Calculated properties

## monoclinic sodium bismuth sulfide (NaBiS2) (Pm)
HSE results
V/N: 24.2 Å3/atom

## cubic intermetallic MoCr4Ga (F-43m)
GGA-PBEsol results
V/N: 12.4 Å3/atom

## Sr2CPNIBr (Pm)
r²SCAN results
V/N: 28.9 Å3/atom

## orthorhombic Mg2Hg3Se4Te (Imm2)
r²SCAN results
V/N: 29.5 Å3/atom

## hexagonal Hf2CAs (P63/mmc)
optPBE-vdW results
V/N: 16.1 Å3/atom

## orthorhombic Br (Cmce), under 2 GPa pressure
DFT-LDA results
V/N: 25.2 Å3/atom
measured: Br (Cmce) at ambient pressure: volume 33.99 Å³/atom (250 K, diffraction)

## trigonal V2Pt2Se5Te3 (P3m1), non-spin-polarized
rev-vdW-DF2 results
V/N: 22.5 Å3/atom

## orthorhombic gallium oxide (Ga2O3) (Pnma)
r²SCAN results
V/N: 11.6 Å3/atom
measured: Ga2O3 (C2/m): volume 10.44 Å³/atom (273 K, diffraction)